Formula & Space group & System & Theory & Calculated band gap [eV] & experiment \\
\hline
Ba4TeI4 & C2/m & - & PBEsol & 0.00 & - \\
hexagonal Ti2PBi & P63/mmc & (11-20) surface, 9.1 Å thick & HSE06 & 0.00 & - \\
monoclinic Ti8Ir2Ga & C2/m & (110) surface, 8.2 Å thick & LDA & 0.00 & - \\
rhombohedral LaZnPS & R-3m & (11-20) surface, 4.3 Å thick & r²SCAN & 2.00 & - \\
ScAu & Pm-3m & - & HSE06 & 0.00 & band gap 0 eV (CsCl type, a metal, no gap) \\
triclinic Ti2Ta4Nb & P-1 & (010) surface, 6.1 Å thick & HSE06 & 0.00 & - \\
tetragonal Pd3Cu2 & I4/mmm & - & HSE06 & 0.00 & - \\
tetragonal CoAu5 & P4/mmm & - & r²SCAN & 0.00 & - \\
tetragonal RbScO2 & I-42d & (110) surface, 6.3 Å thick & HISS & 4.46 & - \\
triclinic FeSi4As2P2 & P1 & - & revTPSS & 1.09 & - \\
hexagonal Ga2TeSe & P63mc & 2D form, 2-layer & GW (G₀W₀@r²SCAN) & 2.22 & GaTe0.5Se0.5 (alloy, monoclinic, C2/m): band gap 1.8 eV (nanostructure, photoluminescence) \\
tetragonal Ni3Cu & P4/mmm & (110) surface, 3.5 Å thick & vdW-DF-cx & 0.00 & - \\
ZnInAsSe & R3m & - & HSE06 & 1.00 & - \\
trigonal Co3AuSn2 & P-3m1 & - & LDA & 0.00 & - \\
LaCoGeN & P4/nmm & (100) surface, 7.6 Å film & PBEsol & 0.00 & - \\
tetragonal Cs2RhF4Cl2 & I4/mmm & (100) surface, 10.4 Å thick & HSE06 & 2.02 & - \\